First-principles data

LDA gives USbTe [I4/mmm] a volume of 25.8 Å³ per atom. In the lab, USbTe (P4/nmm) shows a volume of 28.15 Å³/atom (diffraction). r2SCAN gives hexagonal Y5Ge3 [No. 193] (at 6 GPa) a volume of 23.4 Å³ per atom. SevenNet-l3i5+D3(BJ) (machine-learned potential) predicts that trigonal Ba3Mg2Cu2Bi4 [No. 164] (-2% biaxial strain in the (0001) plane) has a volume of 31.0 Å³ per atom. PET-MAD-S 1.6 (machine-learned potential) predicts that K2ZrPoO6 [P4/mmm] (P4/mmm order with 67% unlike pairs) has a volume of 14.1 Å³ per atom.